DFT results

## tetragonal Cd2MgTe4Zn [#82]
HSE06+D3 results
formation energy: -0.60 eV per atom

## Ni2FeAl [Fm-3m]
r2SCAN+DMFT at 600 K with a fixed double counting, paramagnetic results
paramagnetic DMFT band gap: 0.0 eV
instantaneous on-site magnetic moment m_inst (DMFT): 2.615 Bohr magnetons
long-time local moment from DMFT: 2.36 Bohr magnetons

## monoclinic CrCsO7V2 [#13]
r2SCAN results
formation energy: -2.52 eV per atom

## orthorhombic Rh3V13 [#38]
r2SCAN results
calculated density: 7.63 g cm⁻³
energy above the lowest-energy combination of other phases: 26 meV per atom
cohesive energy (E_coh): 5.08 eV per atom
DOS at EF: 0.67 per eV per atom

## monoclinic Y(NO3)3 (yttrium nitrate) [#14]
r2SCAN results
bulk modulus: 21 GPa

## trigonal H4Mg3O9Si2 [#157]
r2SCAN+rVV10 results
formation energy: -2.46 eV per atom
lab value: H4Mg3O9Si2 (chrysotile, antigorite): formation enthalpy -4360 kJ/mol (298.15 K)

## orthorhombic HfMoNb2 [#71], (114) surface
r2SCAN results
surface energy per unit area: 2.50 J m-2

## SrZn2O3 [Immm]
AFQMC on cohesion (with the RPA's size correction) results
AFQMC cohesive energy: 4.23 eV per atom
proportion of the cohesion energy arising from correlation effects: 40 %

## tetragonal F6Mg2Pb [#123]
r2SCAN results
bulk modulus: 84 GPa

## calcite-type indium borate [#167]
r2SCAN results
net spin moment: 0.00 μ_B/atom

## rhombohedral MgSeTeZn [#160]
AFQMC on cohesion (with the RPA's size correction) results
AFQMC cohesive energy: 3.01 eV per atom
proportion of the cohesion energy arising from correlation effects: 36 %

## spinel cadmium gallate [#227]
DD-r2SCANH with spin-orbit coupling results
theoretical band gap: 4.42 eV
lab value: band gap 3.5 eV (powder, diffuse reflectance)